{"compound": "Ir5ReBaP2", "space_group": "P4/mmm", "method": "r2SCAN meta-GGA", "ρ_calc [g/cm³]": 14.33, "cohesive energy per atom [eV per atom]": 6.42, "D(EF) [per eV per atom]": 0.37}
{"compound": "PtKCsP2", "space_group": "Pc", "method": "r2SCAN meta-GGA", "mean atomic volume [Å³/atom]": 37.1}
{"compound": "TiIn2Br6", "space_group": "Fm-3m", "method": "r2SCAN+rVV10", "E_f [eV per atom]": -1.09}
{"compound": "HT-CoLiO2", "method": "evGW0 from r2SCAN", "minimum vertical QP gap in eigenvalue-only self-consistent GW with fixed W (evGW0) [eV]": 3.45}
{"compound": "CaBa2Li2CsF9", "space_group": "P63/mmc", "method": "r2SCAN meta-GGA", "net spin moment [Bohr magnetons per atom]": 0.00}
{"compound": "AuRbI3", "space_group": "C2/m", "method": "DFT (PBE)", "mean atomic volume [Å³/atom]": 44.5, "experiment": "volume = 40.85 Å³/atom (295 K, diffraction)"}
{"compound": "orthorhombic TaCeO4", "method": "HSE06 hybrid DFT", "calculated Eg [eV]": 2.98}
{"compound": "BiSc4O4Br", "space_group": "Imma", "method": "HSE06 hybrid DFT", "calculated direct band gap [eV]": 1.19}
{"compound": "FeSbO4", "space_group": "P2/c", "method": "r2SCAN+U", "calculated direct band gap [eV]": 2.73}
{"compound": "Na3As", "space_group": "Fm-3m", "method": "r2SCAN meta-GGA", "shear modulus of elasticity [GPa]": 15.5, "Young's modulus E [GPa]": 39}
{"compound": "TlCdBr3", "space_group": "Pnma", "method": "TASK", "calculated TASK lowest direct band gap minus fundamental band gap [eV]": 0.03}
{"compound": "ThLa2O4Cl2", "space_group": "I4/mmm", "method": "r2SCAN meta-GGA", "bulk modulus [GPa]": 92}
{"compound": "PbCs2Cl2F4", "space_group": "I4/mmm", "method": "r2SCAN+rVV10", "energy relative to competing phases [meV atom⁻¹]": 29}
{"compound": "IrCo7", "space_group": "Fm-3m", "method": "DFT (PBE)", "maximum atomic magnetic moment μ_max [Bohr magnetons]": 1.91, "μ0M [T]": 1.53, "absolute spin polarisation at the Fermi level [%]": 58, "magnetic energy difference ΔE = E_other − EFM (lowest-energy other order) [meV per magnetic atom]": 56}
{"compound": "Sr4OsO6Cl", "space_group": "P-1", "method": "r2SCAN+rVV10", "maximum atomic magnetic moment μ_max [Bohr magnetons]": 1.39, "μ0M [T]": 0.00, "magnetic energy difference ΔE = E_other − EFM (lowest-energy other order) [meV per magnetic atom]": -8}
{"compound": "Ag3Cr2P2S10", "space_group": "Cm", "method": "r2SCAN+rVV10", "E_f [eV per atom]": -0.40}
{"compound": "LuAuGe", "space_group": "P63mc", "method": "r2SCAN meta-GGA", "mean atomic volume [Å³/atom]": 21.3}
{"compound": "AlLuB2O6", "space_group": "C2/c", "method": "DFT (PBE)", "mean atomic volume [Å³/atom]": 8.7}
{"compound": "AuRb2As", "space_group": "Cmcm", "method": "DFT (PBE)", "ρ_calc [g/cm³]": 5.33, "energy relative to competing phases [meV atom⁻¹]": -44, "cohesive energy per atom [eV per atom]": 2.38}
{"compound": "CoMnGe", "space_group": "P63mc", "method": "r2SCAN meta-GGA", "calculated Eg [eV]": 0.00}
{"compound": "AlCeSi", "space_group": "I41md", "method": "r2SCAN meta-GGA", "E_f [eV per atom]": -0.69}
{"compound": "MnKF4", "space_group": "P-1", "method": "DFT (PBE)", "maximum atomic magnetic moment μ_max [Bohr magnetons]": 3.12, "μ0M [T]": 0.44, "magnetic energy difference ΔE = E_other − EFM (lowest-energy other order) [meV per magnetic atom]": 8, "experiment": "MnKF4 (P21/c): ordered moment = 3.06 μB (for Mn, low temperature, neutron diffraction)"}
{"compound": "antiperovskite SnSm3C", "method": "r2SCAN meta-GGA", "remark": "4f moments left out", "net spin moment [Bohr magnetons per atom]": 0.00}
{"compound": "RuRhO4", "space_group": "I41md", "method": "r2SCAN meta-GGA", "mean atomic volume [Å³/atom]": 10.4}